First-principles data

Formula & Space group & Case & experiment & Functional & Remark & Result \\
\hline
WVCN & Pmn2$_1$, orthorhombic & - & - & DFT (PBE) & - & near-Fermi-level density of states (DOS, window half-width ≈ 0.2 eV) 0.142 states/eV per atom \\
Ni$_3$CoSiGe$_3$ & Pm, monoclinic & - & - & AM05 & - & E$_{form}$ -0.39 eV atom⁻¹ \\
Al$_7$Te$_{10}$ & R32, rhombohedral & (10$\bar{1}$0) biaxial strain, ε = -0.5% & - & DFT-LDA & doubtful: the k-points may have missed a band edge, or a crossing of bands & m$_e$* 0.61 m₀ \\
diantimony trisulfide & Pnma, orthorhombic & - & a = 11.314, b = 3.837, c = 11.234 Å (293 K, diffraction, on the paper's own axes), density = 4.64 g/cm³ (orthorhombic) & PBE+D3(BJ) & - & cell length a 11.18 angstrom; cell parameter along the b axis 3.846 angstrom; length of lattice vector c 10.93 angstrom; density ρ 4.804 g/cc; mean distance to the closest neighbouring atom 2.544 angstrom; shortest S–X distance (X in the first shell) 2.502 angstrom \\
KH$_2$PO$_3$S & Cm, monoclinic & (100) biaxial strain, ε = +3% & - & DFT (PBEsol) & - & static dielectric constant 7.2 \\
MoWSe$_4$ & P$\bar{6}$m2, hexagonal & uniaxial strain ε = -2.25% along [0001] & - & PBE+D3(BJ) & - & average strain perpendicular to the loading direction 0.159 % \\
Hf$_{11}$MgSi$_8$ & P4/m, tetragonal & - & - & PET-OMat-S (machine-learned potential) & - & volume 18.0 Å3/atom \\
NbTi$_2$HfN$_4$ & P2/m, monoclinic & - & - & PET-MAD-S 1.6 (machine-learned potential) & - & G$_{VRH}$ 130.2 GPa; E$_{VRH}$ 331.9 GPa; Poisson's ratio (Hill) 0.275; polycrystalline longitudinal elastic wave velocity v$_l$ 7.029 km s⁻¹; polycrystalline transverse sound velocity 3.918 km s⁻¹; θ$_D$^el 595.9 K \\
Mn2Sb2Te5 & P-3m1 & - & - & DFT-LDA & - & net magnetic moment μ 1.08 Bohr magnetons per atom \\
Ge3Si5 & Cm & +3% biaxial strain in the (100) plane, other dimensions held & - & Tersoff (force field) & - & total energy per atom referenced to zero strain 23.45 meV atom⁻¹; ⟨σ$_∥$⟩ (tension positive) 5.317 GPa \\
InB$_5$N$_6$ & P$\bar{6}$2m, hexagonal & - & - & r2SCAN+D3(BJ) & - & cell length a 4.638 angstrom; length of lattice vector c 6.413 angstrom; density ρ 3.516 g/cc; mean distance to the closest neighbouring atom 1.514 angstrom \\
Nb$_3$S$_4$ & P6$_3$/m, hexagonal & - & - & DFT (PBEsol) & - & elastic constant C$_{33}$ 180.3 GPa; elastic constant C$_{44}$ 72.93 GPa; Poisson's ratio (Hill) 0.274; polycrystalline longitudinal elastic wave velocity v$_l$ 5.866 km s⁻¹; polycrystalline transverse sound velocity 3.275 km s⁻¹; θ$_D$^el 408.1 K \\
w-BN & P63mc & - & BN (hexagonal (layered), P63/mmc): smallest direct gap = 6.42 eV (film, 300 K, photocurrent excitation spectroscopy) & B3PW91 & - & calculated minimum vertical band gap 10.21 eV \\
CrNb$_3$Hf$_3$N$_7$ & Cm, monoclinic & - & - & SevenNet-0 (machine-learned potential) & without LO-TO splitting & highest Γ-point phonon frequency 597 1/cm \\
Pt$_3$CoSi$_4$ & Pm, monoclinic & - & - & PET-OMat-S (machine-learned potential) & without LO-TO splitting & highest Γ-point phonon frequency 442 1/cm \\
CdK$_4$AsP & R3m, rhombohedral & - & - & DFT (PBEsol) & - & calculated minimum vertical band gap 0.841 eV \\